DFT results

AlGa3InP5 [R3m, rhombohedral] by SevenNet-l3i5 (machine-learned potential) -> lowest optical-branch frequency at the BZ center (negative for an imaginary mode) 47.84 cm-1
wurtzite cadmium sulfide [P63mc, hexagonal] by OFR2 -> cell volume per atom 25.0 Å3/atom; vs observed: volume 25.12 Å³/atom (diffraction)
B3Sb2P [Cmc21] by HSE06 -> calculated band-gap energy 1.53 eV
LiCuGa2Se2S2 [C2] by r²SCAN -> direction-averaged hole mass mh (harmonic mean) 0.688 mₑ, highest Gamma-point phonon wavenumber of the calculated cell 397.9 cm-1, mixing energy relative to LiCuGa2Se4 and LiCuGa2S4 in the I-4 structure 5.831 meV per atom
RhRbSe2 [R3m, rhombohedral] by QSGW -> calculated band-gap energy 2.08 eV
MgSrCs2I2Br4 [I4/mmm, tetragonal] by HSE06 -> effective mass of electrons 0.30 mₑ
Ag2Na4Br5Cl [Cmmm, orthorhombic] by PET-OMat-S+D3(BJ) (machine-learned potential) -> polycrystalline shear wave velocity 1.755 km/s, elastic-constant Debye temperature TD 201.6 K
AlGaIn2Sb4 [I-4, tetragonal] by LDA -> Hill-averaged shear modulus GH 27.69 GPa, E_Hill 70.38 GPa, stiffness matrix element C11 76.95 GPa, stiffness matrix element C12 38.53 GPa, stiffness matrix element C13 38.46 GPa
AlGaInBAs3N [P1, triclinic] by optB88-vdW -> calculated band-gap energy 0.50 eV
Al2PAs [R-3m, rhombohedral], (0001) in-plane biaxial strain of +2.4%, no out-of-plane cell relaxation by r²SCAN -> lowest optical-branch frequency at the BZ center (negative for an imaginary mode) 65.37 cm-1
MoTiSi2 [Pmm2, orthorhombic] by MS1 -> density of electronic states g(E) within roughly 0.2 eV on either side of the Fermi level 0.403 states/eV per atom, mean Fermi velocity ⟨vF⟩ 5.850 10⁵ m/s
NiB [Cmcm], +2.25% shear strain between [100] and [010] by MVS -> density of electronic states g(E) within roughly 0.2 eV on either side of the Fermi level 0.283 states/eV per atom, mean Fermi velocity ⟨vF⟩ 4.619 10⁵ m/s
D022 VPt3 [I4/mmm], -0.75% uniaxial strain along [110] by PET-OMat-S (machine-learned potential) -> cell volume per atom 14.9 Å3/atom; vs observed: unstrained VPt3 (I4/mmm): volume 14.58 Å³/atom (diffraction)
AlPd3 [I4/mmm, tetragonal] by rev-vdW-DF2 (remark: doubtful: it includes the strain energy of another functional's geometry) -> formation enthalpy -0.58 eV per atom
AlAg2 [Cm, monoclinic] by HSE06 -> cell volume per atom 16.9 Å3/atom
spinel cadmium gallate by r2SCAN+D3(BJ) -> cell volume per atom 11.3 Å3/atom